Li₂O₄Te in R-3c; DFT-r2SCAN; computed energy gap: 2.4 eV
CuNi₄Zr in F-43m; DFT-r2SCAN; average energy of a set of vacancies: 1.96 eV
Co3Ge2 in R-3m; DFT-r2SCAN; largest local moment: 1.14 Bohr magnetons; magnetisation μ_0M: 0.00 T; Fermi-level spin polarization magnitude: 0.00 %; energetic preference for ferromagnetism over the lowest-lying alternative ordering: -28 meV per magnetic atom
AlN in Pm-3n; DFT-HSE06; computed direct band gap: 3.95 eV; vs experimental value: AlN (F-43m): smallest direct gap 5.93 eV (film, spectroscopic ellipsometry)